Calculated properties

HSE06 run on K2CoF2Br2 [C2/m] finished: net spin moment = 0.43 μ_B/atom
r²SCAN run on Ga2MgTe4 [P-42m] finished: calculated minimum direct energy gap = 1.069 eV
PBEsol run on PdP2S6 [Pmna] finished: conduction-band effective mass = 1.31 m0
PBEsol run on Zn3Ru [Pmmm] finished: mean atomic volume = 13.5 Å^3/atom; vs expt.: Zn3Ru (I4/mmm): volume = 13.80 Å³/atom (293 K, diffraction)
PBEsol run on Cu2NiPt [I-4m2] finished: lowest zone-center optical phonon frequency (negative if imaginary) = 144.0 cm⁻¹, phonon-limited basal-plane resistivity at 300 K = 8.880 μΩ cm, c-axis resistivity due to electron-phonon scattering at 300 K = 13.77 μΩ cm, electron-phonon coupling strength λ = 0.101, electronic mean free path at T = 300 K = 14.77 nm
HSE12+SOC run on HfNb2TaN4 [P3m1] finished: D(E) averaged from about 0.2 eV below to about 0.2 eV above EF = 0.142 states/eV per atom
LDA run on ZrAlSiN [P63mc] (remark: doubtful: it includes the strain energy of another functional's geometry) finished: formation energy from the elements = -0.62 eV/atom
SevenNet-l3i5+D3(BJ) (machine-learned potential) run on Ga2Li2SeS3 [C2] finished: formation energy from the elements = -1.08 eV/atom
r²SCAN run on WScN3 [Ama2] finished: formation energy from the elements = -1.09 eV/atom
PBEsol run on Be2MgHgSe4 [I-4], on the lattice of Be2CdHgSe4 finished: lowest zone-center optical phonon frequency (negative if imaginary) = 56.36 cm⁻¹, mean electronic dielectric constant ε∞ = 7.196, orientationally averaged refractive index in the long-wavelength limit = 2.683, birefringence (ne − no) = -0.147
mBEEF run on Li2KSbS4 [I-42m] finished: formation energy from the elements = -1.03 eV/atom
LDA run on Ga3CuAs2Te2 [P-4m2], (110) plane strained biaxially by +1% (remark: without LO-TO splitting) finished: top zone-centre optical mode = 258 cm⁻¹